| formula | symmetry | system | expt. | functional | remark | result |
|---|---|---|---|---|---|---|
| 2H-LiNbS2 | P63/mmc | - | - | HSE | - | theoretical minimum vertical band gap 2.242 eV |
| wurtzite AlAs | P63mc | +1.5% biaxial strain in the (0001) plane | unstrained AlAs (F-43m): volume = 22.67 Å³/atom (diffraction) | rev-vdW-DF2 | - | volume 24.0 Å^3/atom |
| tetragonal bismuth tantalate | P-4m2, #115 | - | - | vdW-DF-C09 | doubtful: it includes the strain energy of another functional's geometry | E_f -2.22 eV atom⁻¹ |
| tetragonal Al2Cu4NbTi | P4/mmm, #123 | - | - | AM05 | - | volume 13.5 Å^3/atom |